With PET-OMat-S (machine-learned potential), we obtain for WC-type ZrSe in P-6m2 a V/N of 20.2 Å³/atom. Calculations on Ca2CoZnO2Se2 in P3m1, no. 156 with DFT (PBEsol) (remark: not the ground state) yield a bulk modulus B0 of 69 GPa. With DFT (PBEsol), we obtain for HgCd3SSe3 in Cm a bulk modulus B0 of 54 GPa. With hybrid DFT (HSE06), we obtain for Pb3SeTe2 in P-3m1, no. 164 a theoretical bandgap energy of 1.03 eV. With DFT (r2SCAN), we obtain for HfSnO4 in Cmmm (-2.25% biaxial strain in the (100) plane, other dimensions held) an E_strain of 25.98 meV per atom and a mean in-plane normal stress in the tension-positive convention of -15.41 GPa. With mBEEF, we obtain for zinc-blende BeSe in F-43m a V/N of 17.1 Å³/atom. With HSE12, we obtain for In2GaAs2Sb in P3m1, no. 156 (uniaxial strain ε = -1.6% along [0001]) a D(E) averaged from about 0.2 eV below to about 0.2 eV above EF of 0.028 states/eV per atom. Calculations on HfAl7 in Fm-3m (on the lattice of HfGa7) with OFR2 yield a theoretical bandgap energy of 0.00 eV. Calculations on VHf2NbC4 in Cmmm, no. 65 with DFT (r2SCAN) yield a ρ_calc of 10.07 g/cc, a mean distance to the closest neighbouring atom of 2.223 Å, an a-axis length of 6.354 Å, a b lattice parameter of 8.938 Å, a unit-cell edge length c of 3.186 Å and a mean distance between the hafnium site and the 6 closest atoms of 2.245 Å. With GAM, we obtain for TaAgAl in Imma, no. 74 an enthalpy of formation of 0.12 eV atom⁻¹. With DFT (r2SCAN), we obtain for AgAl3Bi2Te2 in P-4m2, no. 115 a V/N of 31.5 Å³/atom. With hybrid DFT (HSE06), we obtain for MgHg3Se2Te2 in P3m1 (at 8 GPa) a theoretical bandgap energy of 0.26 eV. With r2SCAN+rVV10, we obtain for SrPb2O2I2 in C2/m, no. 12 (biaxial ε∥ = +1%, (001) plane) an a-axis length of 13.55 Å, a b lattice parameter of 4.143 Å, a unit-cell edge length c of 8.715 Å, a ρ_calc of 6.567 g/cc, a mean distance to the closest neighbouring atom of 2.556 Å and a min. I–1NN distance of 3.244 Å. With r2SCAN+SOC, we obtain for CaBiS3 in C2/m, no. 12 a V/N of 27.4 Å³/atom. With HSEsol, we obtain for Ba in Im-3m a V/N of 62.8 Å³/atom. In the lab, Ba (Im-3m) shows a volume of 62.50 Å³/atom (5 K, diffraction). Calculations on AlSiO3 in P-31m, no. 162 with DFT (PBEsol) yield a stiffness matrix element C13 of 73.41 GPa, a stiffness matrix element C33 of 239.7 GPa, a stiffness matrix element C44 of 58.96 GPa, a Poisson's ratio νH in the Hill approximation of 0.261, a longitudinal wave velocity of the polycrystalline aggregate of 9.328 km s⁻¹ and a transverse elastic wave velocity in the polycrystal of 5.303 km s⁻¹.